{"compound": "β-Na2ThF6", "method": "r2SCAN meta-GGA", "high-frequency dielectric constant": 2.29, "ε0 − ε∞": 11.8, "refr. index": 1.51, "refractive index anisotropy (Δn)": 0.047, "electronic zero-frequency reflectivity R(0)": 0.042, "electronic polarisability [Å³ per formula unit]": 8.42}
{"compound": "triclinic Ca2MnSbO6", "space_group": "P-1, No. 2", "method": "r2SCAN+U and HSE06", "high-frequency dielectric constant": 4.17, "ε0 − ε∞": 11.8, "refr. index": 2.04, "refractive index anisotropy (Δn)": 0.100, "electronic zero-frequency reflectivity R(0)": 0.117, "electronic polarisability [Å³ per formula unit]": 14.4}
{"compound": "trigonal InSiS3", "space_group": "P-31m, No. 162", "method": "HSE06 hybrid DFT", "high-frequency dielectric constant": 5.98, "refr. index": 2.44, "refractive index anisotropy (Δn)": 0.462, "electronic zero-frequency reflectivity R(0)": 0.176, "electronic polarisability [Å³ per formula unit]": 16.3}
{"compound": "BaNb2O6", "space_group": "Pbam", "method": "HSE06 hybrid DFT", "high-frequency dielectric constant": 4.54, "refr. index": 2.13, "refractive index anisotropy (Δn)": 0.240, "electronic zero-frequency reflectivity R(0)": 0.131, "electronic polarisability [Å³ per formula unit]": 16.2}
{"compound": "KZn2(HPO4)(PO4)", "space_group": "P-1", "method": "r2SCAN meta-GGA", "high-frequency dielectric constant": 2.37, "ε0 − ε∞": 3.13, "refr. index": 1.54, "refractive index anisotropy (Δn)": 0.028, "electronic zero-frequency reflectivity R(0)": 0.045, "electronic polarisability [Å³ per formula unit]": 14.9}
{"compound": "orthorhombic LaCu2AlS4", "space_group": "I222, No. 23", "method": "r2SCAN meta-GGA", "remark": "has imaginary modes", "high-frequency dielectric constant": 7.90, "refr. index": 2.81, "refractive index anisotropy (Δn)": 0.155, "electronic zero-frequency reflectivity R(0)": 0.226, "electronic polarisability [Å³ per formula unit]": 26.2, "ωLO,max [cm⁻¹]": 474}
{"compound": "monoclinic Sr7Mn4O15", "space_group": "P21/c, No. 14", "method": "HSE06 hybrid DFT", "high-frequency dielectric constant": 4.40, "refr. index": 2.10, "refractive index anisotropy (Δn)": 0.140, "electronic zero-frequency reflectivity R(0)": 0.126, "electronic polarisability [Å³ per formula unit]": 43.2}
{"compound": "monoclinic molybdic anhydride", "space_group": "Pc, No. 7", "method": "HSE06 hybrid DFT", "high-frequency dielectric constant": 4.83, "refr. index": 2.20, "refractive index anisotropy (Δn)": 0.258, "electronic zero-frequency reflectivity R(0)": 0.140, "electronic polarisability [Å³ per formula unit]": 7.27, "measured": "MoO3 (Pnma): electronic permittivity 5.31, refractive index 2.3"}
{"compound": "monoclinic ScTi2O5", "space_group": "Cc, No. 9", "method": "r2SCAN+U and HSE06", "high-frequency dielectric constant": 5.29, "ε0 − ε∞": 17.0, "refr. index": 2.30, "refractive index anisotropy (Δn)": 0.135, "electronic zero-frequency reflectivity R(0)": 0.155, "electronic polarisability [Å³ per formula unit]": 12.7}
{"compound": "Ba3SrP2N6", "space_group": "P-3m1", "method": "r2SCAN meta-GGA", "remark": "has imaginary modes", "high-frequency dielectric constant": 4.43, "refr. index": 2.10, "refractive index anisotropy (Δn)": 0.241, "electronic zero-frequency reflectivity R(0)": 0.127, "electronic polarisability [Å³ per formula unit]": 29.6, "ωLO,max [cm⁻¹]": 1147}
{"compound": "monoclinic As2Se2S", "space_group": "C2/m, No. 12", "method": "r2SCAN and r2SCAN+rVV10", "high-frequency dielectric constant": 13.9, "ε0 − ε∞": 30.1, "refr. index": 3.73, "refractive index anisotropy (Δn)": 1.382, "electronic zero-frequency reflectivity R(0)": 0.333, "electronic polarisability [Å³ per formula unit]": 23.0, "measured": "As2Se2S (amorphous): refractive index 2.7 (at 1550 nm)"}
{"compound": "orthorhombic Ti3Sn2O10", "space_group": "Cmm2, No. 35", "method": "r2SCAN meta-GGA", "remark": "has imaginary modes", "high-frequency dielectric constant": 5.60, "refr. index": 2.37, "refractive index anisotropy (Δn)": 0.187, "electronic zero-frequency reflectivity R(0)": 0.165, "electronic polarisability [Å³ per formula unit]": 24.0, "ωLO,max [cm⁻¹]": 791}
{"compound": "monoclinic barium magnesium diphosphate", "space_group": "P21/c, No. 14", "method": "HSE06 hybrid DFT", "high-frequency dielectric constant": 2.55, "refr. index": 1.60, "refractive index anisotropy (Δn)": 0.019, "electronic zero-frequency reflectivity R(0)": 0.053, "electronic polarisability [Å³ per formula unit]": 12.2}
{"compound": "AgCuZrS3", "space_group": "Cmcm", "method": "r2SCAN meta-GGA", "high-frequency dielectric constant": 10.5, "ε0 − ε∞": 91.2, "refr. index": 3.24, "refractive index anisotropy (Δn)": 0.569, "electronic zero-frequency reflectivity R(0)": 0.279, "electronic polarisability [Å³ per formula unit]": 20.3}
{"compound": "orthorhombic BaB2Se4", "space_group": "Cccm, No. 66", "method": "r2SCAN and r2SCAN+rVV10", "high-frequency dielectric constant": 5.24, "ε0 − ε∞": 3.11, "refr. index": 2.29, "refractive index anisotropy (Δn)": 0.205, "electronic zero-frequency reflectivity R(0)": 0.154, "electronic polarisability [Å³ per formula unit]": 23.8}
{"compound": "monoclinic OsPS", "space_group": "P21/c, No. 14", "method": "r2SCAN meta-GGA", "high-frequency dielectric constant": 15.1, "ε0 − ε∞": 5.81, "refr. index": 3.89, "refractive index anisotropy (Δn)": 0.151, "electronic zero-frequency reflectivity R(0)": 0.349, "electronic polarisability [Å³ per formula unit]": 8.97}
{"compound": "tetragonal La10S19", "space_group": "P42/n, No. 86", "method": "r2SCAN meta-GGA", "high-frequency dielectric constant": 7.36, "ε0 − ε∞": 10.8, "refr. index": 2.71, "refractive index anisotropy (Δn)": 0.126, "electronic zero-frequency reflectivity R(0)": 0.213, "electronic polarisability [Å³ per formula unit]": 112}
{"compound": "orthorhombic tellurium(IV) oxide", "space_group": "Ima2, No. 46", "method": "HSE06 hybrid DFT", "high-frequency dielectric constant": 4.23, "refr. index": 2.06, "refractive index anisotropy (Δn)": 0.348, "electronic zero-frequency reflectivity R(0)": 0.120, "electronic polarisability [Å³ per formula unit]": 6.28, "measured": "TeO2 (P41212): refractive index 2.325 (mean index); TeO2 (alpha, tetragonal paratellurite, P41212): electronic permittivity 5.38 (single crystal, along c, 300 K, FT-IR reflectance); TeO2 (tellurite, Pbca): size of the birefringence 0.35 (single crystal, at 671 nm)"}
{"compound": "monoclinic sodium yttrium oxide", "space_group": "C2/c, No. 15", "method": "r2SCAN meta-GGA", "high-frequency dielectric constant": 3.42, "ε0 − ε∞": 11.6, "refr. index": 1.85, "refractive index anisotropy (Δn)": 0.093, "electronic zero-frequency reflectivity R(0)": 0.089, "electronic polarisability [Å³ per formula unit]": 5.80}
{"compound": "triclinic CuCoP2O7", "space_group": "P1, No. 1", "method": "r2SCAN+U and HSE06", "high-frequency dielectric constant": 3.11, "ε0 − ε∞": 7.24, "refr. index": 1.76, "refractive index anisotropy (Δn)": 0.086, "electronic zero-frequency reflectivity R(0)": 0.076, "electronic polarisability [Å³ per formula unit]": 11.9}
{"compound": "orthorhombic BaLa2GeN4", "space_group": "Cmcm, No. 63", "method": "r2SCAN meta-GGA", "remark": "has imaginary modes", "high-frequency dielectric constant": 7.17, "refr. index": 2.68, "refractive index anisotropy (Δn)": 0.113, "electronic zero-frequency reflectivity R(0)": 0.208, "electronic polarisability [Å³ per formula unit]": 22.9, "ωLO,max [cm⁻¹]": 759}
{"compound": "triclinic C4H7N8NaO3", "space_group": "P-1, No. 2", "method": "HSE06 hybrid DFT", "high-frequency dielectric constant": 2.61, "refr. index": 1.61, "refractive index anisotropy (Δn)": 0.309, "electronic zero-frequency reflectivity R(0)": 0.055, "electronic polarisability [Å³ per formula unit]": 17.9}
{"compound": "orthorhombic barium nitridoborate", "space_group": "P212121, No. 19", "method": "r2SCAN meta-GGA", "high-frequency dielectric constant": 4.20, "ε0 − ε∞": 11.9, "refr. index": 2.05, "refractive index anisotropy (Δn)": 0.135, "electronic zero-frequency reflectivity R(0)": 0.118, "electronic polarisability [Å³ per formula unit]": 21.5}
{"compound": "monoclinic yttrium oxide hydroxide", "space_group": "P21/m, No. 11", "method": "HSE06 hybrid DFT", "high-frequency dielectric constant": 3.32, "refr. index": 1.82, "refractive index anisotropy (Δn)": 0.060, "electronic zero-frequency reflectivity R(0)": 0.085, "electronic polarisability [Å³ per formula unit]": 4.60, "measured": "size of the birefringence 0.01 (at 589 nm)"}